Simulation summary

PET-OMat-S (machine-learned potential) predicts that tetragonal NaAg₂BN₂ in I4/mmm has a mean atomic volume of 14.7 Å^3/atom.
GGA-PBE predicts that cubic RuCo in Pm-3m has a mean atomic volume of 12.5 Å^3/atom.
GGA-PBEsol predicts that orthorhombic BaLaAu₁₀ in Pmmm has a mean atomic volume of 21.3 Å^3/atom.
r²SCAN gives tetragonal CaH₂GeO₄ in I-42d (pressure: 6 GPa) a mean atomic volume of 9.7 Å^3/atom.
SevenNet-0 (machine-learned potential) predicts that CdZnSnO4 in Imma has a mean atomic volume of 13.4 Å^3/atom.
GGA-PBEsol gives hexagonal Al₂InGaO₆ in P-6m2 (pressure: 6 GPa) a mean atomic volume of 10.6 Å^3/atom.
GFN1-xTB (tight binding) predicts that orthorhombic ordered Hf₀.₂₅Ti₀.₇₅O₂ in C222 has a mean atomic volume of 10.7 Å^3/atom.
PBE+D3(BJ) predicts that monoclinic WMo₂VSeO₇ in Cm has a mean atomic volume of 12.6 Å^3/atom.
GGA-PBEsol gives Hg5SeTe4 in Cm (+0.5% biaxial strain in the (001) plane) a mean atomic volume of 33.5 Å^3/atom.
GGA-PBEsol predicts that hexagonal In₂AlBC₂ in P-6m2 (pressure: 2 GPa) has a mean atomic volume of 13.9 Å^3/atom.
GGA-PBE predicts that SiGe in I-4m2 has a mean atomic volume of 17.4 Å^3/atom.
PET-OMAD-S (machine-learned potential) predicts that orthorhombic LiAuTe in Fddd (uniaxial strain ∥ [010]: +1.5%) has a mean atomic volume of 25.5 Å^3/atom.
When MoN (P63mc) is measured, the volume is 10.01 Å³/atom (diffraction). GGA-PBEsol predicts that delta3-molybdenum mononitride has a mean atomic volume of 9.8 Å^3/atom.
Experimentally, NiAs2 (Pnnm) has a volume of 16.29 Å³/atom (diffraction). GGA-PBEsol predicts that rammelsbergite (nickel diarsenide) in Pnnm has a mean atomic volume of 16.0 Å^3/atom.
In the lab, Sc2O3 (Ia-3) shows a volume of 11.89 Å³/atom (296 K, diffraction). MACE-MPA-0 (machine-learned potential) predicts that rhombohedral scandia (Sc₂O₃) in R-3c has a mean atomic volume of 12.0 Å^3/atom.
r²SCAN predicts that rhombohedral NiAg in R-3m has a mean atomic volume of 13.9 Å^3/atom.
GGA-PBE predicts that tetragonal Hf₃MoC₂N₂ in P4mm has a mean atomic volume of 11.7 Å^3/atom.
PET-MAD-S 1.6 (machine-learned potential) gives monoclinic PtPd₂Cd in C2/m (under biaxial strain of +2.25% in the (100) plane) a mean atomic volume of 16.4 Å^3/atom.
r²SCAN+rVV10 predicts that tetragonal VTeF₂ in P4/mmm (remark: not the ground state; doubtful) has a mean atomic volume of 20.4 Å^3/atom.
r²SCAN gives WTiRu2O8 in P2/m (+0.75% uniaxial strain along [001]) a mean atomic volume of 10.8 Å^3/atom.
GGA-PBE predicts that trigonal Cd₂ZnTe₃ in P3m1 has a mean atomic volume of 33.6 Å^3/atom.
In experiments on unstrained TiN (Fm-3m), the volume is 9.49 Å³/atom (diffraction). PET-MAD-S 1.6 (machine-learned potential) gives rock-salt titanium mononitride (uniaxial strain ∥ [111]: +0.75%) a mean atomic volume of 9.6 Å^3/atom.
GGA-PBE gives Mn3Ni3Ge2 in Amm2 a mean atomic volume of 12.0 Å^3/atom.
r²SCAN gives tetragonal GeSnSTe in P4/mmm (pressure: 2 GPa) a mean atomic volume of 25.0 Å^3/atom.
PET-MAD-S 1.6 (machine-learned potential) gives orthorhombic IrWO₅ in Amm2 (uniaxial strain ∥ [010]: -1%) a mean atomic volume of 12.9 Å^3/atom.
revTPSS gives cubic Ag₂HgSn in F-43m a mean atomic volume of 20.1 Å^3/atom.
GGA-PBEsol predicts that monoclinic Ti₈CN₃ in P2/m (uniaxial strain ∥ [010]: +4.5%) has a mean atomic volume of 12.5 Å^3/atom.
GGA-PBEsol gives monoclinic HfSnSi₂O₈ in Pm (under biaxial strain of +1% in the (001) plane) a mean atomic volume of 10.1 Å^3/atom.
GGA-PBE gives MnZn2Te3 in Cm a mean atomic volume of 30.0 Å^3/atom.
optB88-vdW gives Sr2AlNbO6 in P4/mmm (+0.8% biaxial strain in the (001) plane) a mean atomic volume of 12.4 Å^3/atom.
PET-OMAD-S (machine-learned potential) predicts that orthorhombic ordered Si₀.₅Ge₀.₁₂₅Sn₀.₃₇₅ in Cmm2 (under biaxial strain of +1.6% in the (001) plane) has a mean atomic volume of 25.6 Å^3/atom.
As measured, MnNi (Pm-3m) has a volume of 13.23 Å³/atom (diffraction). PET-OMat-S (machine-learned potential) gives B2 MnNi in Pm-3m (remark: not the ground state) a mean atomic volume of 12.4 Å^3/atom.